Cs2NaI3 (P-3m1) by GW (G₀W₀@PBE) -> calculated band-gap energy 5.57 eV
orthorhombic RhIr3O8 (Cmmm, #65), +2.25% [001]/[010] shear strain by DFT (PBEsol) -> avg. NN distance rNN 1.954 angstrom, d_min(Rh–first shell) 1.965 angstrom, longest Rh bond length in the first coordination shell 1.989 angstrom
orthorhombic Sr2BiNbO6 (Pmm2, #25) by rVV10 -> ρ 5.554 g cm⁻³, avg. NN distance rNN 2.112 angstrom, cell length a 4.024 angstrom, length of lattice vector b 7.823 angstrom, unit cell dimension c 5.444 angstrom, mean distance d_avg of the 6 nearest atoms from the Sr site 2.705 angstrom
orthorhombic niobia (Pmmn, #59), using the V2O5 cell parameters by DFT (PBEsol) -> avg. NN distance rNN 1.811 angstrom, mean distance d_avg of the 5 nearest atoms from the Nb site 1.909 angstrom
InGaScAlO6 (Cm), +1.5% uniaxial strain along [010] by DFT (PBEsol) -> cell length a 11.71 angstrom, length of lattice vector b 3.148 angstrom, unit cell dimension c 6.450 angstrom, ρ 5.145 g cm⁻³, avg. NN distance rNN 1.922 angstrom, d_min(O–first shell) 1.808 angstrom
orthorhombic nickel monoboride (Cmcm, #63) by PET-MAD-S 1.6 (machine-learned potential) (remark: without LO-TO splitting) -> highest-frequency Γ mode without LO–TO splitting 732 1/cm
cubic GdRu2 (Fd-3m, #227), under biaxial strain of +2.4% in the (001) plane, other dimensions fixed by DFT-LDA -> avg. NN distance rNN 2.798 angstrom, d_min(Gd–first shell) 3.087 angstrom, longest Gd bond length in the first coordination shell 3.262 angstrom
tetragonal RbKNb2O6 (P4/mmm, #123), [001] axis strained by +1.6%, remaining dimensions unchanged by DFT (PBEsol) -> electron effective mass 0.38 m₀
rhombohedral Li2Si (R-3m, #166), uniaxial strain ε = -3% along [0001] by LAK -> calculated band-gap energy 0.00 eV
tetragonal Rb2Sn2O5 (P4/mmm, #123) by SevenNet-0 (machine-learned potential) -> E_form -1.50 eV atom⁻¹
Hf4Ti2C3N3 (Pm) by TPSS -> near-Fermi-level density of states (DOS, window half-width ≈ 0.4 eV) 0.269 states/eV per atom
tetragonal YSc4AlN6 (P4mm, #99), (001) biaxial strain, ε = +1% by DFT (PBEsol) -> perpendicular strain ε⊥ along the (001) normal -0.706 %
2H-silver aluminum oxide, under biaxial strain of +1.5% in the (0001) plane, other dimensions fixed by PBE+D3(BJ) (remark: doubtful) -> mh* (harmonic average over directions) 2.442 m₀
Nowotny–Juza lithium zinc arsenide by revPBE -> calculated band-gap energy 0.48 eV [lab value: band gap = 1.5 eV (direct)]
4H-SiC (P63mc), +3% biaxial strain in the (0001) plane by r2SCAN meta-GGA -> calculated Eg (direct) 3.683 eV [lab value: unstrained SiC (3C, F-43m): smallest direct gap = 6.0 eV (298 K)]
orthorhombic AgInBi (Imm2, #44), [010] axis strained by +2%, remaining dimensions unchanged by DFT (PBEsol) (remark: doubtful) -> E(ε) − E(0) 1.815 meV per atom
rutile TiO2 (P42/mnm) by PET-MAD-S 1.6 (machine-learned potential) -> compression modulus 216 GPa [lab value: bulk modulus = 210.6 GPa (rutile, 298 K, Reuss value from single-crystal elastic constants)]
monoclinic Ag4GeCS6 (Cm, #8) by RPBE -> average volume per atom 26.6 Å3/atom
InAlSbAs (Pmm2), on the lattice of InGaSbAs by r2SCAN meta-GGA -> calculated Eg (direct) 0.403 eV
V4BiO10 (C2/m) by PBE+U -> average volume per atom 12.8 Å3/atom
SnO (Pmn21), +1.2% biaxial strain in the (010) plane by DFT-LDA -> E(ε) − E(0) 1.355 meV per atom, mean in-plane stress σ∥ (positive = tensile) 0.992 GPa
La2Ti2O7 (Cmc21), +1.2% shear strain between [010] and [100] by DFT (PBEsol) (remark: doubtful) -> mh* (harmonic average over directions) 3.890 m₀
orthorhombic WMo (Cmmm, #65), (010) biaxial strain, ε = -1% by DFT (PBE) -> near-Fermi-level density of states (DOS, window half-width ≈ 0.2 eV) 0.533 states/eV per atom, Fermi-surface average of vF 7.520 10⁵ m/s, E(ε) − E(0) 4.889 meV per atom, mean in-plane stress σ∥ (positive = tensile) -4.874 GPa
rock-salt NaBr (Fm-3m), at 2 GPa by PET-OMAD-S+D3(BJ) (machine-learned potential) -> average volume per atom 22.9 Å3/atom [lab value: NaBr (Fm-3m) at ambient pressure: volume = 26.64 Å³/atom (diffraction)]
cubic rubidium fluosilicate, [001] axis strained by +1%, remaining dimensions unchanged by DFT (PBEsol) -> electron effective mass 0.53 m₀
WSSe, 2D sheet, -1.6% in-plane biaxial strain by Stillinger-Weber (force field) -> lowest zone-center optical phonon frequency (negative if imaginary) 201.9 1/cm
cubic CaMg7Ge4 (P-43m, #215) by DFT (PBE) -> E_form -0.30 eV atom⁻¹
cubic perovskite cesium cadmium fluoride (Pm-3m, #221) by DFT (PBE) (remark: without LO-TO splitting) -> highest-frequency Γ mode without LO–TO splitting 341 1/cm
monoclinic WMo3S5Se3 (Cm, #8), under biaxial strain of +1.5% in the (100) plane, other dimensions fixed by PBE+D3(BJ) -> avg. NN distance rNN 2.442 angstrom, d_min(S–first shell) 2.407 angstrom, longest S bond length in the first coordination shell 2.428 angstrom
cubic Y4Sb2Te3 (P-43m, #215), at p = 8 GPa by DFT (PBE) -> average volume per atom 33.8 Å3/atom
orthorhombic BaGdGe (Pnma, #62) by PBE+U -> average volume per atom 32.4 Å3/atom
trigonal nickel ditelluride (P-3m1, #164), using the PdTe2 cell parameters by DFT (PBEsol) -> avg. NN distance rNN 2.637 angstrom, mean distance d_avg of the 6 nearest atoms from the Ni site 2.637 angstrom